rev-vdW-DF2 predicts that PoSe2 [R-3m] (+2% uniaxial strain along [1-100]) has a volume of 29.5 Å³ per atom.

SevenNet-l3i5 (machine-learned potential) gives CuTiF6 [I4/m] a volume of 14.9 Å³ per atom.

PET-OMAD-S (machine-learned potential) predicts that MgAuSb [F-43m] ((001) in-plane biaxial strain of +1%) has a volume of 22.5 Å³ per atom.

PET-OMat-S (machine-learned potential) gives Be$_2$SbN$_3$ [Cmc2$_1$] a volume of 9.9 Å³ per atom.

r²SCAN gives K$_2$In [P6/mmm] a volume of 39.7 Å³ per atom.

rVV10 predicts that PbF4 [C2/c] (remark: doubtful: two programs disagree under rVV10) has a volume of 12.9 Å³ per atom. As measured, PbF4 (I4/mmm) has a volume of 14.48 Å³/atom (diffraction).

PBEsol gives La$_4$IrO$_7$ [C2/m] (-3% [010] uniaxial strain) a volume of 15.0 Å³ per atom.

r²SCAN gives CsCl-type FeSi (-0.5% [001] uniaxial strain) a volume of 10.1 Å³ per atom.

BEEF-vdW predicts that Ca$_6$Cd$_2$N [Fm-3m] ((111) in-plane biaxial strain of +0.5%) has a volume of 29.8 Å³ per atom.

PET-OMat-S (machine-learned potential) gives rocksalt GaTe (-0.5% [110] uniaxial strain) a volume of 25.9 Å³ per atom. In experiments on unstrained GaTe (C2/m), the volume is 29.94 Å³/atom (diffraction).

SevenNet-l3i5 (machine-learned potential) gives CdCu$_3$O$_4$ [Pm-3n] a volume of 11.0 Å³ per atom.

r²SCAN gives ZrRhAl$_5$ [P4/mmm] ((100) in-plane biaxial strain of -0.8%) a volume of 16.6 Å³ per atom.

MACE-MPA-0 (machine-learned potential) predicts that Sc$_2$Rh$_4$Cu$_2$B [I4/mmm] has a volume of 14.0 Å³ per atom.

SevenNet-0+D3(BJ) (machine-learned potential) predicts that ordered W$_{0.75}$Mo$_{0.25}$S$_2$ [Imm2] ((010) in-plane biaxial strain of -3%) has a volume of 16.5 Å³ per atom.

PBEsol predicts that KNaCu$_2$S$_2$ [Cm] (Cm atomic arrangement with 64% mixed pairs) (remark: doubtful: it relaxed to a cell whose proportions differ from the given one's by over 8%) has a volume of 19.4 Å³ per atom.

r²SCAN gives Ti$_6$VCrMn$_8$ [I4/mmm] a volume of 12.5 Å³ per atom.